Computed values

Within HSE06, Br substituting for S (site 2 of 2) in Cd4S3Se (C2/m) (1 in 12) is found to have a computed largest spacing between adjacent energy levels near the Fermi level of 0.751 eV and a computed E_LUMO − E_HOMO of 0.000 eV. Au substituting for Ca in cubic CaSiO3 perovskite (Pm-3m) (1 in 8) was studied in LDA (VWN) (remark: doubtful: the moment doesn't fit the electron count, so bands are partly filled on this k-mesh), where its computed largest spacing between adjacent energy levels near the Fermi level equals 3.097 eV and its computed E_LUMO − E_HOMO equals 0.000 eV. The Mn_Mg defect (5-fold site) in Mg₃BN₃ (magnesium boron nitride) (P4/mmm, no. 123) (1 in 24) was studied in GW (G₀W₀@HSE06), where its computed largest spacing between adjacent energy levels near the Fermi level equals 1.420 eV and its computed E_LUMO − E_HOMO equals 1.420 eV. Within PBEsol, InScK₂O₄ (P2/m, no. 10) is found to have a computed largest spacing between adjacent energy levels near the Fermi level of 2.949 eV and a computed E_LUMO − E_HOMO of 2.949 eV. Within HSE06, the Si_As defect in a sheet of GeAsSe (1 in 12) (remark: doubtful: the step to a band edge, which was taken from another method's bands, may not hold here) is found to have a computed largest spacing between adjacent energy levels near the Fermi level of 1.104 eV. The Fe_Al defect in chalcopyrite silver aluminum telluride (1 in 8) was studied in r²SCANh (remark: doubtful), where its computed largest spacing between adjacent energy levels near the Fermi level equals 1.105 eV. When undoped AgAlTe2 (chalcopyrite, I-42d) is measured, the band gap is 2.27 eV (direct). Rh substituting for Sc in Sc4C3 (I-43d) (1 in 16) was studied in HSEsol, where its computed largest spacing between adjacent energy levels near the Fermi level equals 0.826 eV and its computed E_LUMO − E_HOMO equals 0.826 eV. Within MS0, MgZnO2 (P4/nmm) is found to have a computed largest spacing between adjacent energy levels near the Fermi level of 2.405 eV and a computed E_LUMO − E_HOMO of 2.405 eV. As measured, Mg0.5Zn0.5O (alloy) has a band gap of 4.5 eV (film, metastable solid solution). Within r²SCAN0, the Cr_Ge defect in stannite copper cadmium germanium selenide (1 in 5) is found to have a computed largest spacing between adjacent energy levels near the Fermi level of 1.353 eV, a computed E_LUMO − E_HOMO of 1.353 eV, a total magnetic moment per cell of 2 μ_B and a maximum atom-resolved spin moment of 2.985 μ_B. In experiments on undoped Cu2CdGeSe4 (tetragonal stannite, I-42m), the band gap is 1.2 eV (single crystal, 300 K, optical absorption). The Co_Ag defect in orthorhombic AgCNS (1 in 8) was studied in GW (G₀W₀@r²SCAN), where its computed largest spacing between adjacent energy levels near the Fermi level equals 1.645 eV and its computed E_LUMO − E_HOMO equals 1.645 eV. Experiment gives AgCNS (C2/c) a band gap of 3.4 eV (powder, nanostructure, diffuse reflectance). The W_Re defect (7-fold site) in ReI₃ (rhenium triiodide) (P2₁/m, no. 11) (1 in 6) was studied in LC-ωPBE (remark: doubtful: the cells may be in different spin or electronic states, so their differences needn't come from the stated change), where its computed largest spacing between adjacent energy levels near the Fermi level equals 5.526 eV, its computed E_LUMO − E_HOMO equals 5.526 eV and its maximum atom-resolved spin moment equals 0.936 μ_B. The S_P defect (next to 3 Al and 1 In) in Al₃InP₃As (Amm2, no. 38) (1 in 12) was studied in PBEsol, where its computed largest spacing between adjacent energy levels near the Fermi level equals 0.867 eV and its computed E_LUMO − E_HOMO equals 0.000 eV.